PBE predicts that VCrSe₂ (C2/m, no. 12) has a min. Se–1NN distance of 2.563 Å and a longest Se–neighbour distance in the first coordination sphere of 2.676 Å. MACE-MPA-0 (machine-learned potential) gives B₂NP (Cm, no. 8) (remark: without LO-TO splitting) a maximum zone-center phonon frequency (no LO-TO splitting) of 784 cm-1. PW91 gives GaAl2Sb2As (Imm2) (+1.5% biaxial strain in the (001) plane) an elastic strain energy of 3.228 meV atom⁻¹ and a mean in-plane stress (negative in compression) of 1.212 GPa. LDA gives Tl2InSbS4 (P-42c) a mean atomic volume of 26 Å³/atom. PET-OMAD-S (machine-learned potential) gives YTaAg3Ga3 (P-4m2) (+1.5% biaxial strain in the (110) plane) a mean atomic volume of 18 Å³/atom. PBE+D3(BJ) gives Cs₂SiSe₃ (C2/m, no. 12) (under +1.8% shear between [001] and [010]) a direction-averaged hole mass mh (harmonic mean) of 1.464 mₑ. As measured, MnS (Fm-3m) has a density of 3990 kg/m³ (298 K). PBE predicts that manganese sulfide (R-3m, no. 166) has a lattice parameter along the a axis of 3.640 Å, a cell parameter along the c axis of 8.829 Å, a crystal density of 4.278 g/cm³, an average nearest-neighbour interatomic distance of 2.565 Å, a min. Mn–1NN distance of 2.565 Å and a longest Mn–neighbour distance in the first coordination sphere of 2.565 Å. As measured, CoSi (P213) has a formation enthalpy of -100.42 kJ/mol. PBE gives B20 cobalt monosilicide (P2₁3, no. 198) a formation energy of -0.5 eV per atom. PBE gives ordered Sn₁.₅Ge₀.₅SiN₄ (Pm, no. 6) (-0.75% (001) biaxial strain) an elastic strain energy of 1.144 meV atom⁻¹ and a mean in-plane stress (negative in compression) of -1.602 GPa. vdW-DF-cx predicts that Y2In3GaN6 (Cm) (remark: doubtful: it includes the strain energy of another functional's geometry) has a formation energy of -0.6 eV per atom. GFN1-xTB (tight binding) gives WMo₂ReS₈ (Imm2, no. 44) (remark: doubtful: it relaxed to a cell whose proportions differ from the given one's by over 8%) a mean atomic volume of 17 Å³/atom. LDA gives Ge4SSeTe2 (Pm) a calculated band gap of 0.3 eV. PBEsol gives ordered W₀.₅Mo₀.₅ (Cmmm, no. 65) (+1% (001) biaxial strain) an elastic strain energy of 4.419 meV atom⁻¹ and a mean in-plane stress (negative in compression) of 4.527 GPa. PBEsol predicts that Pb₃ZrHf₂O₉ (Amm2, no. 38) has a formation energy of -2.6 eV per atom. Experimentally, unstrained V3Si (Pm-3n) has a volume of 13.24 Å³/atom (diffraction). r2SCAN predicts that cubic trivanadium silicide (+0.5% (001) biaxial strain) has a mean atomic volume of 13 Å³/atom. Measurements on Sn0.25Ge0.75Te (alloy, R3m) find a shear modulus of 16.5 GPa (resonant ultrasound spectroscopy at room temperature) and a Young's modulus of 42.9 GPa (resonant ultrasound spectroscopy at room temperature). PET-MAD-S 1.6 (machine-learned potential) predicts that ordered Sn₀.₂₅Ge₀.₇₅Te (C2/m, no. 12) has an arithmetic mean of the Voigt and Reuss shear moduli of 29.92 GPa and a VRH-averaged elastic modulus E of 72.60 GPa.